Calculated properties

PtAu (Pm-3m) was studied in DFT-r2SCAN, where its crystallographic density D<sub>x</sub> equals 19.80 g/cm^3, its mean nearest-neighbor separation equals 2.775 Å, its lattice parameter a equals 3.204 Å and its average Pt-site bond length (8 nearest neighbors) equals 2.775 Å.

rhombohedral Y<sub>2</sub>ScAlO<sub>6</sub> (R-3) was studied in SevenNet-l3i5 (machine-learned potential), where its lowest optical-branch frequency at the BZ center (negative for an imaginary mode) equals 105.1 1/cm.

rhombohedral Nb<sub>3</sub>CrC<sub>3</sub> (R3m) (+0.75% biaxial strain in the (0001) plane) was studied in DFT-r2SCAN, where its ε<sub>⊥</sub> (normal to the (0001) plane) equals -0.456 %.

tetragonal Sr<sub>2</sub>AgCuS<sub>2</sub>F<sub>2</sub> (P-4m2) was studied in DFT-HSE06, where its calculated band-gap energy equals 2.5 eV.

monoclinic Sr<sub>2</sub>CuSb<sub>2</sub>O<sub>8</sub> (C2/m) was studied in DFT-r2SCAN, where its average Sb-site bond length (4 nearest neighbors) equals 1.887 Å.

WNbSi3C5 (P3m1) was studied in PET-OMat-S (machine-learned potential), where its lowest optical-branch frequency at the BZ center (negative for an imaginary mode) equals 65.33 1/cm.

Within DFT-r2SCAN, trigonal SrRhO<sub>6</sub>I (P312) (remark: doubtful: two programs disagree under PBEsol) is found to have a ΔE<sub>f</sub> of -1.4 eV/atom.

Mg2SnZn2Te5 (I-4m2) was studied in PET-MAD-S 1.6 (machine-learned potential), where its volume per atom equals 34 Å³/atom.

rhombohedral YGa<sub>5</sub>AlN<sub>7</sub> (R3m) was studied in DFT-r2SCAN, where its electron band mass equals 0.40 m0.

rhombohedral UO<sub>2</sub>Cl<sub>2</sub> (uranyl chloride) (R-3m) was studied in rVV10, where its hole effective mass (harmonic mean over directions) equals 2.426 m0, its polycrystalline shear modulus in the Voigt-Reuss-Hill approximation equals 15.35 GPa, its aggregate Young's modulus Y (VRH) equals 39.68 GPa, its elastic stiffness c11 equals 96.40 GPa and its elastic stiffness c12 equals 42.10 GPa.

monoclinic C<sub>3</sub>BrN (P2<sub>1</sub>/m) was studied in HSE06+D3, where its electron band mass equals 1.02 m0.

monoclinic C<sub>10</sub>H<sub>6</sub>O<sub>6</sub> (C2/c) (at 6 GPa) was studied in HSE06+D3(BJ), where its volume per atom equals 8 Å³/atom. Experiment gives C10H6O6 (C2/c) at ambient pressure a volume of 10.47 Å³/atom (296 K, diffraction).

trigonal HfSn<sub>2</sub>S<sub>6</sub> (P-31m) was studied in r2SCAN+D3(BJ), where its ΔE<sub>f</sub> equals -1.0 eV/atom.

Within DFT-r2SCAN, cubic double perovskite barium zinc tungstate is found to have a volume per atom of 13 Å³/atom. When it is measured, the volume is 13.37 Å³/atom (diffraction).

orthorhombic PbSnS<sub>2</sub> (Amm2) (+2% biaxial strain in the (001) plane) was studied in r2SCAN+rVV10, where its hole effective mass (harmonic mean over directions) equals 0.229 m0, its energy relative to the unstrained structure equals 7.691 meV atom⁻¹ and its average in-plane stress (tensile positive) equals 2.397 GPa.

cubic NaSrHgBi (F-43m) (-3% biaxial strain in the (001) plane) was studied in DFT-PBEsol (remark: doubtful: the gap is so narrow that the bands may be inverted), where its hole effective mass (harmonic mean over directions) equals 0.136 m0.

hexagonal WNiP (P-62m) (-3.6% uniaxial strain along [0001]) was studied in mBEEF, where its calculated band-gap energy equals 0.0 eV.

triclinic C<sub>28</sub>H<sub>30</sub>O<sub>2</sub>S<sub>2</sub> (P-1) was studied in DFT (LDA), where its hole effective mass (harmonic mean over directions) equals 2.235 m0.

Within HSE12s, hexagonal LuTi<sub>3</sub>N<sub>4</sub> (P6<sub>3</sub>/mmc) is found to have a volume per atom of 10 Å³/atom.

Within WC, tetragonal MnAl (manganese aluminum) (P4/mmm) (spins 120° spiral) is found to have a density of electronic states g(E) within roughly 0.4 eV on either side of the Fermi level of 0.891 states/eV per atom, a maximum local spin moment of 2.286 Bohr magnetons and an energy relative to the solution from a ferromagnetic initial guess of 146.0 meV per Mn atom. When MnAl (τ, P4/mmm) is measured, the ordered moment is 1.94 μB (for Mn).

Within DFT-PBEsol, hexagonal ScTe (scandium monotelluride) (P6<sub>3</sub>/mmc) (+1% biaxial strain in the (0001) plane) is found to have a density of electronic states g(E) within roughly 0.2 eV on either side of the Fermi level of 0.551 states/eV per atom, an energy relative to the unstrained structure of 1.164 meV atom⁻¹ and an average in-plane stress (tensile positive) of 0.787 GPa.

monoclinic C<sub>5</sub>H<sub>10</sub>N<sub>2</sub>O<sub>5</sub> (C2/c) was studied in rVV10, where its lattice parameter a equals 18.89 Å, its unit-cell parameter b equals 6.443 Å, its cell length c equals 6.244 Å, its crystallographic density D<sub>x</sub> equals 1.558 g/cm^3, its mean nearest-neighbor separation equals 1.108 Å and its angle between the a and c axes of the conventional cell equals 90.44 deg. In the lab, it shows a = 18.725, b = 6.512, c = 6.421 Å (150 K, X-ray diffraction, on the paper's own axes).

Within DFT-HSE06, orthorhombic InGa<sub>5</sub>N<sub>3</sub>As<sub>3</sub> (Pmm2) (remark: doubtful: it includes the strain energy of another functional's geometry) is found to have a ΔE<sub>f</sub> of -0.2 eV/atom.

tetragonal Ag<sub>2</sub>ScGaS<sub>4</sub> (I-42m) was studied in DFT-PBEsol, where its polycrystalline shear modulus in the Voigt-Reuss-Hill approximation equals 10.84 GPa, its aggregate Young's modulus Y (VRH) equals 30.93 GPa, its elastic stiffness c11 equals 82.38 GPa, its elastic stiffness c12 equals 74.15 GPa and its elastic stiffness c13 equals 61.56 GPa.